Simulation summary

ordered In0.8Al0.2Sb0.8As0.2 (space group I-4m2) was studied in B1WC, where its calculated electronic band gap equals 0.43 eV.
Pb2Li2YCa (space group P-3m1) was studied in HSE06 hybrid DFT, where its calculated electronic band gap equals 0.00 eV.
alpha-Zn3P2 (space group P42/nmc) was studied in GGA-PBEsol, where its calculated electronic band gap equals 0.24 eV. When it is measured, the band gap is 1.5 eV.
TiCo7 (space group Fm-3m) (-2.25% biaxial strain in the (001) plane, other dimensions held) was studied in DFT-LDA, where its calculated electronic band gap equals 0.00 eV.
Within GGA-PBEsol, CuCo2NbTi (space group Cmmm) is found to have a calculated electronic band gap of 0.00 eV.
Within HSE06 hybrid DFT, ordered Cd0.5Zn0.5Se (space group P4/mmm) is found to have a calculated electronic band gap of 0.00 eV. As measured, Cd0.5Zn0.5Se (alloy, F-43m) has a band gap of 2.1 eV (experimental value quoted from Adachi's 2009 compilation).
ordered In0.5Al0.5P (space group P-4m2) (+2% uniaxial strain along [001]) was studied in rev-vdW-DF2, where its calculated electronic band gap equals 1.50 eV. Measurements on In0.5Al0.5P (zincblende random alloy, F-43m) find a smallest direct gap of 2.6 eV (film, low-temperature optical absorption).
YNaO2 (space group R-3m) was studied in SCAN0, where its calculated electronic band gap equals 7.22 eV.
Hf3Fe4Sn (space group R-3m) (on the lattice of Hf3Fe4Al) was studied in HSE06 hybrid DFT, where its calculated electronic band gap equals 1.34 eV.
Sb2S2Se (space group Immm) was studied in revTPSS (remark: doubtful: the gap is so narrow that the bands may be crossed or inverted), where its calculated electronic band gap equals 0.02 eV. As measured, Sb2S2Se (alloy, Pnma) has a band gap of 1.42 eV (film, optical transmission).
Within BLYP, SnIn2Cu6Sb (space group P-6m2) is found to have a calculated electronic band gap of 0.00 eV.
ordered Sc3Al0.5Ga0.5O (space group Fmmm) (-1% uniaxial strain along [010]) was studied in r²SCAN+SOC, where its calculated electronic band gap equals 0.00 eV.
C8H20Cu2I2N4S4 (space group P-1) (at 1 GPa) was studied in TM (remark: doubtful: the cell may not be fully relaxed), where its calculated electronic band gap equals 2.05 eV.
Within PBEsol+DMFT, Co3Sn2Sb (space group P4/mmm) is found to have a calculated electronic band gap of 0.00 eV.
Within HSE06 hybrid DFT, YbKSe2 (space group P63/mmc) (remark: 4f levels left out) is found to have a calculated electronic band gap of 2.89 eV.
ordered Hf0.5Ti0.5Br3 (space group Fm-3m) was studied in WC (remark: not the ground state), where its calculated electronic band gap equals 0.00 eV.